DFT results

In6SiS (P-6m2) was studied in PBE, where its E$_f$ equals 0.12 eV per atom.
BiSb$_3$SeTe$_5$ (Cm, no. 8) was studied in PBE+D3(BJ), where its volume equals 31.1 A^3/atom.
Within rVV10, Sn2SSe (Amm2) (at 0.5 GPa) is found to have a d$_{max}$ from Sn to its first coordination shell of 3.010 Å and a volume change of -1.417 %.
Within HSE06@PBE, ordered AlAs$_{0.5}$Sb$_{0.5}$ (C222, no. 21) (-4.5% uniaxial strain along [100], other dimensions held) is found to have a calculated minimum direct band gap of 1.647 eV.
Within r2SCAN+rVV10, C$_3$N$_5$Zr$_8$ (C2/m, no. 12) (C2/m order with 29% unlike pairs) is found to have a volume of 12.4 A^3/atom.
SiC (P-6m2) was studied in PBEsol, where its D(E) averaged from about 0.2 eV below to about 0.2 eV above E$_F$ equals 0.284 states/eV per atom, its Fermi velocity averaged over the Fermi surface equals 10.83 10⁵ m/s and its ΔE relative to P3m1 equals 700.2 meV/atom.
Within PET-OMat-S+D3(BJ) (machine-learned potential), beta-silicon nitride (-1% biaxial strain in the (10-10) plane) is found to have a volume of 10.3 A^3/atom. When unstrained Si3N4 (P63/m) is measured, the volume is 10.40 Å³/atom (295 K, diffraction).
AuAgZn6 (R-3m) was studied in PBEsol+D3(BJ), where its D(E) averaged from about 0.2 eV below to about 0.2 eV above E$_F$ equals 0.219 states/eV per atom.